LiMg2InSe4 [Ama2, No. 40] / GGA-PBEsol / electron band mass 0.16 m0
(100) RuFeSi surface [Cmcm, No. 63], 7.6 Å film / rVV10+SOC / magnetization M 0.83 Bohr magnetons per atom
Mo5RuPtAl [Pmm2, No. 25], silver-for-platinum substitution (Ag_Pt), 1 in 4 / HSE12s / electronic DOS in a window of about ±0.4 eV centered on the Fermi energy 0.439 states/eV per atom
Pd2Al, (001) surface slab, about 15 Å thick / DFT-LDA / vacuum work function 5.15 eV
Sr3NiAl3Ge2 [P31m, No. 157], neutral missing aluminum atom (v_Al), 27-atom cell, from the pure elements / r²SCAN+SOC / E_form 1.17 eV
Ga4Al3Sb7 [R3, No. 146], neutral aluminum on the antimony site (Al_Sb) (next to 1 Al and 3 Ga), 28-atom cell, from the pure elements / r²SCAN+D4 / E_form 2.21 eV
hexagonal close-packed Ru / DFT-LDA / electronic DOS in a window of about ±0.2 eV centered on the Fermi energy 0.807 states/eV per atom / average electron speed at the Fermi level 6.497 10⁵ m/s
TiSn3S8 [P3m1, No. 156], neutral sulfur on the tin site (S_Sn) (site 3 of 3), 48-atom cell / HSE06+D3(BJ) (remark: doubtful: the cells may differ in a second way, such as a distortion that only some of them made, so their differences needn't come from the stated change) / computed largest spacing between adjacent energy levels near the Fermi level 1.422 eV / computed energy gap between occupied and unoccupied states 1.422 eV
(100) TiV2WN2 surface [Imm2, No. 44], 3.9 Å film / r²SCAN+SOC / surface energy 1.91 J m-2
Rb3CrH6 [Fm-3m, No. 225] / DFT-LDA / computed largest spacing between adjacent energy levels near the Fermi level 1.499 eV / computed energy gap between occupied and unoccupied states 1.499 eV
Sc5PtNi4 [P4/mmm, No. 123] / GGA-PBEsol / lowest q = 0 optical phonon frequency ν_opt (minus sign if imaginary) 51.95 1/cm
ScCo [Pm-3m, No. 221], titanium-for-scandium substitution (Ti_Sc), 1 in 16 / SCAN+rVV10 (remark: doubtful: the moment doesn't fit the electron count, so bands are partly filled on this k-mesh) / net spin magnetisation per cell 6.788 μ_B / highest spin magnetic moment among all atomic sites 1.147 μ_B
(100) GdCuOSe surface [P4/nmm, No. 129], 3.9 Å film / HISS / electron affinity (EA) 2.72 eV
CsLaCdTe3 [Cmcm, No. 63] / HSE / a-axis length 4.689 Å / cell parameter along the b axis 17.21 Å / cell length c 12.29 Å [experimental value: a = 4.639, b = 16.702, c = 12.168 Å (293 K, diffraction, on the paper's own axes)]
Rb5AgSb2 [R-3m, No. 166], neutral missing silver atom (v_Ag), 32-atom cell, from the pure elements / PBEsol+D3(BJ) (remark: doubtful: it includes the strain energy of another functional's geometry) / E_form 0.87 eV
Ru3Co [P6_3/mmc, No. 194] / r²SCAN / electronic DOS in a window of about ±0.2 eV centered on the Fermi energy 0.899 states/eV per atom